When RbAg3Br4 (Pm-3m, No. 221) is calculated with DFT (PBE), the mean electronic dielectric constant ε_∞ is 4.834, the directionally averaged long-wavelength refractive index is 2.199 and the n_e − n_o is 0.000.
When delafossite CuGaO2 (R-3m, No. 166) (-1% biaxial strain in the (0001) plane) is calculated with DFT (PBEsol) (remark: doubtful), the c-axis lattice thermal conductivity at 300 K is 45.57 W/m·K.
We ran MACE-MPA-0 (machine-learned potential) on ferroelectric NaNO2 (+0.5% biaxial strain in the (010) plane) and found that its mean atomic volume is 14.1 Å³ per atom. In the lab, unstrained NaNO2 (Imm2) shows a volume of 13.92 Å³/atom (diffraction).
We ran DFT (PBEsol) on Hf2Pd (I4/mmm, No. 139) (on the lattice of Hf2Cu) and found that its phonon contribution to the basal-plane electrical resistivity at 300 K is 19.98 μΩ-cm, its ρ_c (phonon-limited, 300 K) is 20.85 μΩ-cm, its electron-phonon coupling constant λ is 0.477 and its electron mean free path at 300 K is 7.415 nm.